Compound & Space group & Case & Theory & Remark & Result & observed \\
\hline
Ge2SSe3 & Cm & -3.6% biaxial strain in the (001) plane, other dimensions held & GW (G0W0 from r2SCAN) & - & computed smallest valence-to-conduction band gap at the same k-point 2.590 eV & - \\
B4 MgO & - & - & PBEsol & - & lattice thermal conductivity (κ_xx + κ_yy + κ_zz)/3 at 300 K 94.39 W m-1 K-1; phonon thermal conductivity perpendicular to the c-axis at 300 K 86.47 W m-1 K-1; lattice contribution to the c-axis thermal conductivity at 300 K 110.2 W m-1 K-1; κ_l,avg (300 K, no isotope scattering) 103.7 W m-1 K-1 & MgO (Fm-3m): thermal conductivity = 37.7 W/(m K) (298 K), thermal conductivity = 36 W/(m K) (approximate value), thermal conductivity = 60 W/(m K) (295 K) \\
Al5InAs6 & P-31m & - & r2SCAN & without LO-TO splitting & ω_max(Γ) 360 cm^-1 & - \\
zinc-blende BP & F-43m & -3% biaxial strain in the (110) plane & TM & - & elastic strain energy 30.52 meV/atom; ⟨σ_∥⟩ (tension positive) -14.69 GPa & - \\